{"compound": "Rb2Na3TlO4", "space_group": "Ibam", "method": "r2SCAN", "cell volume per atom [A^3/atom]": 19.1}
{"compound": "K2Pd3O4", "space_group": "Fddd", "method": "r²SCAN+rVV10", "cell volume per atom [A^3/atom]": 16.4}
{"compound": "ordered CoGa0.5Al0.5", "space_group": "P4/mmm", "method": "r2SCAN", "cell volume per atom [A^3/atom]": 11.5}
{"compound": "FeSb3O8", "space_group": "Amm2", "method": "r²SCAN+U", "cell volume per atom [A^3/atom]": 12.2}
{"compound": "Co3Be2Si", "space_group": "P-3m1", "method": "r2SCAN", "cell volume per atom [A^3/atom]": 9.1}
{"compound": "Sc3NiAl5", "space_group": "Imma", "method": "r2SCAN", "cell volume per atom [A^3/atom]": 17.0}
{"compound": "ScIr2C2", "space_group": "P-3m1", "method": "r2SCAN", "cell volume per atom [A^3/atom]": 12.1}
{"compound": "Co9In2Ga8", "space_group": "I4/mmm", "method": "r2SCAN", "cell volume per atom [A^3/atom]": 12.7}
{"compound": "Cd5(BO3)3Cl", "space_group": "Cm", "method": "r2SCAN", "cell volume per atom [A^3/atom]": 12.6, "experiment": "volume = 12.50 Å³/atom (296 K, diffraction)"}
{"compound": "Y2Hf5O13", "space_group": "P1", "method": "PBE", "cell volume per atom [A^3/atom]": 12.1}
{"compound": "MnNbF6", "space_group": "Fm-3m", "method": "r²SCAN+U+rVV10", "cell volume per atom [A^3/atom]": 17.0, "experiment": "MnNbF6 (R-3): volume = 15.07 Å³/atom (4 K, diffraction)"}
{"compound": "zinc-blende GaP", "space_group": "F-43m", "method": "PBE", "cell volume per atom [A^3/atom]": 20.9, "experiment": "volume = 20.24 Å³/atom (diffraction)"}
{"compound": "LaRh2Sb2", "space_group": "P4/nmm", "method": "r2SCAN", "cell volume per atom [A^3/atom]": 21.8}
{"compound": "Cu2GaAlS4", "space_group": "P-4m2", "method": "r²SCANh", "cell volume per atom [A^3/atom]": 18.4}
{"compound": "Pb2PtO6", "space_group": "Pmn21", "method": "r2SCAN", "cell volume per atom [A^3/atom]": 13.8}
{"compound": "Na4EuSi2Te6", "space_group": "C2/m", "method": "PBE", "cell volume per atom [A^3/atom]": 32.0}
{"compound": "Cu2HfTe3", "space_group": "C2/m", "method": "r2SCAN", "cell volume per atom [A^3/atom]": 25.6, "experiment": "volume = 24.42 Å³/atom (diffraction)"}
{"compound": "alpha-SrUO4", "method": "PBE", "cell volume per atom [A^3/atom]": 14.0}
{"compound": "Mo5Si2P", "space_group": "I4/mcm", "system": "spin-unpolarized", "method": "PBE", "cell volume per atom [A^3/atom]": 14.2}
{"compound": "T′-La2PdO4", "method": "r²SCAN+rVV10", "cell volume per atom [A^3/atom]": 14.7, "experiment": "volume = 14.82 Å³/atom (diffraction)"}
{"compound": "Ba", "space_group": "Im-3m", "method": "r2SCAN", "cell volume per atom [A^3/atom]": 65.0, "experiment": "volume = 62.50 Å³/atom (5 K, diffraction)"}
{"compound": "Al(SO4)(OH)", "space_group": "C2/c", "method": "PBE", "cell volume per atom [A^3/atom]": 10.3}
{"compound": "sulvanite-type Cu3NbTe4", "method": "HSE06", "cell volume per atom [A^3/atom]": 27.3}
{"compound": "Ba3Hf2O7", "space_group": "I4/mmm", "system": "spin-unpolarized", "method": "HSE06", "cell volume per atom [A^3/atom]": 15.8}